| crystal | space group | system | measured | method | remark | result |
|---|---|---|---|---|---|---|
| Al7P4Sb3 | R3, no. 146 | ε_biax = -3% in the (11-20) plane, all other strains zero | - | DFT-PBEsol | - | calculated smallest valence-to-conduction band gap at the same k-point 1.301 eV |
| cinnabar-type mercury selenide | - | - | HgSe (F-43m): band gap = 0.0 eV (zero-gap material) | HSE06+D3(BJ) | - | calculated E_gap 1.45 eV |
| BCo2Fe | Pnma, no. 62 | +0.5% isotropic strain within the (100) plane | - | DFT-PBEsol | - | volume 9.2 Å^3/atom |
| C4H10N4O2 | P21/c | +1.8% shear strain between [010] and [001] | - | PET-MAD-S 1.6+D3(BJ) (machine-learned potential) | - | energy difference ΔE with respect to the unstrained lattice 0.065 meV atom⁻¹; shear stress component 0.144 GPa |
| MgHfPtZn | P42/mmc | - | - | r2SCAN+SOC | - | electronic density of states near the Fermi level (within about 0.4 eV) 0.400 states/eV per atom |
| CoFeSn | P63/mmc, no. 194 | - | saturation moment per atom = 0.98 μB (polycrystal, 5 K, SQUID magnetometry) | DFT-PBEsol | - | magnetic moment 1.03 μ_B/atom |
| LuPd3Au | P1 | - | - | DFT-PBEsol | - | volume 16.6 Å^3/atom |
| zinc-blende GaN | F-43m | -0.8% uniaxial strain along [110] | unstrained GaN (hexagonal, P63mc): hole mass = 0.8 m_e (300 K) | DFT-r2SCAN | - | reciprocal of the direction-averaged inverse hole effective mass 0.428 m0; energy difference ΔE with respect to the unstrained lattice 0.725 meV atom⁻¹; axial stress under uniaxial loading (tensile positive) -2.382 GPa |
| 15R-ZnS | R3m | -1.5% uniaxial strain along [0001] | unstrained ZnS (15-layer polytype, R3m): volume = 19.85 Å³/atom (diffraction) | DFT-PBEsol | - | volume 19.1 Å^3/atom |
| O6PbSn2Sr | I-42m, no. 121 | - | - | DFT-PBEsol | - | volume 13.4 Å^3/atom |
| C12Na | - | two-dimensional crystal | - | r2SCAN+rVV10 | doubtful: it includes the strain energy of another functional's geometry | E_form -0.03 eV/atom |
| C12H14N2O2S4 | P21/c, no. 14 | - | volume = 11.36 Å³/atom (296 K, diffraction) | rVV10 | - | volume 10.7 Å^3/atom |
| Ge2Ni2U | I4/mmm, no. 139 | - | - | DFT-HSE06 | not the ground state | E_form -0.68 eV/atom |
| HfIr2Sc | Pm-3m, no. 221 | - | - | DFT-HSE06 | doubtful: it includes the strain energy of another functional's geometry | E_form -1.11 eV/atom |
| GaHf3MnSb2Zr2 | Amm2, no. 38 | alternating spin-up and spin-down (100) planes | - | DFT-HSE06 | - | magnetic moment 0.00 μ_B/atom |
| AuCo6Cu | P2/m, no. 10 | - | - | DFT-r2SCAN | - | D_calc 10.71 g/cm3; average nearest-neighbour interatomic distance 2.464 Å; a-axis lattice constant 4.389 Å; b lattice parameter 2.616 Å; unit-cell edge length c 8.504 Å; angle β between the conventional lattice vectors a and c 102.7 ° |
| BrFeN3O3 | P63mc, no. 186 | at 2 GPa | - | vdW-DF-C09 | doubtful | electron effective mass m* 5.16 m0 |
| CdCrPt2 | P4/mmm, no. 123 | under uniaxial strain of -2.4% in the [110] direction | - | MACE-MPA-0 (machine-learned potential) | - | energy difference ΔE with respect to the unstrained lattice 3.332 meV atom⁻¹; axial stress under uniaxial loading (tensile positive) -2.741 GPa |
| C4CrHfTi2 | C2/m, no. 12 | - | - | PBEsol+DMFT | - | largest screened d-shell local moment in the paramagnetic phase 1.063 μB; maximum equal-time d-shell moment 2.152 μB; quasiparticle mass enhancement 1.860 |
| AlAs4In4Sb | Imm2, no. 44 | - | - | DFT-r2SCAN | - | lowest q = 0 optical phonon frequency ν_opt (minus sign if imaginary) 37.41 cm-1 |
| TiZrSe2Te2 | C2/m | on the lattice of HfZrSe2Te2 | - | HSE06+D3(BJ) | - | electronic density of states near the Fermi level (within about 0.2 eV) 0.133 states/eV per atom |
| Pt7Sn | Fm-3m | - | - | HSE03 | - | calculated E_gap 0.00 eV |
| As2Mo2P | Imm2, no. 44 | ordered Imm2 structure with 10% unlike-atom pairs | - | DFT-HSE06 | doubtful: it includes the strain energy of another functional's geometry | total energy minus that of the Imm2 configuration in which 30% of pairs are unlike 12.50 meV atom⁻¹ |
| CBr4 | I-42m | - | - | HISS+SOC | - | electron effective mass m* 1.30 m0 |